hexagonal close-packed Rh; DFT (PBE) (remark: without LO-TO splitting); highest phonon wavenumber at q = 0 (without LO–TO splitting) 239 cm-1
xenotime O4PY (I4_1/amd); DFT (LDA) (remark: without LO-TO splitting); highest phonon wavenumber at q = 0 (without LO–TO splitting) 1060 cm-1 [lab value: highest zone-centre phonon 1058 cm⁻¹ (Raman)]
alpha-Ti (P6_3/mmc); DFT (PBEsol) (remark: without LO-TO splitting); highest phonon wavenumber at q = 0 (without LO–TO splitting) 192 cm-1
S2Se3TeZn6 (P3m1); Stillinger-Weber (force field) (remark: without LO-TO splitting); highest phonon wavenumber at q = 0 (without LO–TO splitting) 430 cm-1
zinc-blende CdS (F-43m); DFT (PBEsol) (remark: without LO-TO splitting); highest phonon wavenumber at q = 0 (without LO–TO splitting) 232 cm-1 [lab value: CdS (F-43m): highest zone-centre phonon 246 cm⁻¹ (film, 4.1 nm, 100 K, in situ resonant Raman)]
O6SnSr2Zr (I4/m); SevenNet-0 (machine-learned potential) (remark: without LO-TO splitting); highest phonon wavenumber at q = 0 (without LO–TO splitting) 746 cm-1
LaPtSb (P-6m2); DFT (PBEsol) (remark: without LO-TO splitting); highest phonon wavenumber at q = 0 (without LO–TO splitting) 190 cm-1
ordered TiGa0.5Al0.5 (P4/mmm), +0.75% biaxial strain in the (001) plane; DFT (PBE) (remark: without LO-TO splitting); highest phonon wavenumber at q = 0 (without LO–TO splitting) 296 cm-1
Br2Cr (C2/m), at 1.5 GPa; DFT (LDA) (remark: not the ground state; doubtful: it relaxed to a cell whose proportions differ from the given one's by over 8%; without LO-TO splitting); highest phonon wavenumber at q = 0 (without LO–TO splitting) 248 cm-1
wurtzite CdSe (P63mc); DFT (PBE) (remark: without LO-TO splitting); highest phonon wavenumber at q = 0 (without LO–TO splitting) 175 cm-1
IrPdNi2Ge4 (Pm); SevenNet-0 (machine-learned potential) (remark: without LO-TO splitting); highest phonon wavenumber at q = 0 (without LO–TO splitting) 249 cm-1
Cd2Sb2Te5 (P-3m1); PET-OMat-S+D3(BJ) (machine-learned potential) (remark: without LO-TO splitting); highest phonon wavenumber at q = 0 (without LO–TO splitting) 163 cm-1
InGaN2 (P3m1), -4.5% uniaxial strain along [1-100], other dimensions held; GFN1-xTB (tight binding) (remark: without LO-TO splitting); highest phonon wavenumber at q = 0 (without LO–TO splitting) 494 cm-1
ordered Ti0.5Hf0.5Si2 (F222); PET-MAD-S 1.6 (machine-learned potential) (remark: without LO-TO splitting); highest phonon wavenumber at q = 0 (without LO–TO splitting) 382 cm-1
Ga3N4Sb (Pm); GFN1-xTB (tight binding) (remark: without LO-TO splitting); highest phonon wavenumber at q = 0 (without LO–TO splitting) 553 cm-1
ordered K0.5Li0.5TaO3 (R32); DFT (PBEsol) (remark: without LO-TO splitting); highest phonon wavenumber at q = 0 (without LO–TO splitting) 928 cm-1
MgO4W (I4_1/amd); DFT (r2SCAN) (remark: without LO-TO splitting); highest phonon wavenumber at q = 0 (without LO–TO splitting) 998 cm-1 [lab value: MgO4W (wolframite, P2/c): highest zone-centre phonon 916.8 cm⁻¹ (highest Raman-active mode (Ag); infrared modes not listed, Raman spectroscopy)]
AsNb (I4_1md), +1.2% uniaxial strain along [001]; SevenNet-l3i5 (machine-learned potential) (remark: without LO-TO splitting); highest phonon wavenumber at q = 0 (without LO–TO splitting) 243 cm-1 [lab value: unstrained AsNb (body-centred tetragonal, non-centrosymmetric (C4v), I41md): highest zone-centre phonon 275 cm⁻¹ (single crystal, 300 K, Raman spectroscopy)]
rock-salt BrCs (Fm-3m); DFT (PBE) (remark: without LO-TO splitting); highest phonon wavenumber at q = 0 (without LO–TO splitting) 67 cm-1 [lab value: BrCs (Pm-3m): highest zone-centre phonon 76.39 cm⁻¹ (measured phonon dispersion)]
NV (P6_3/mmc); PET-OMat-S (machine-learned potential) (remark: without LO-TO splitting); highest phonon wavenumber at q = 0 (without LO–TO splitting) 671 cm-1
Sb2SnZn (I-42d), at 2 GPa; optB88-vdW (remark: without LO-TO splitting); highest phonon wavenumber at q = 0 (without LO–TO splitting) 215 cm-1
KLaMgMoO6 (F-43m); DFT (PBE) (remark: without LO-TO splitting); highest phonon wavenumber at q = 0 (without LO–TO splitting) 809 cm-1
Sb2Te3 (R-3m), -1% biaxial strain in the (0001) plane; PET-OMat-S+D3(BJ) (machine-learned potential) (remark: without LO-TO splitting); highest phonon wavenumber at q = 0 (without LO–TO splitting) 166 cm-1 [lab value: unstrained Sb2Te3 (rhombohedral, R-3m): highest zone-centre phonon 165 cm⁻¹ (Raman spectroscopy)]
Li3Pb (Fm-3m), on the lattice of Li3Ge; revPBE+D3(BJ) (remark: without LO-TO splitting); highest phonon wavenumber at q = 0 (without LO–TO splitting) 487 cm-1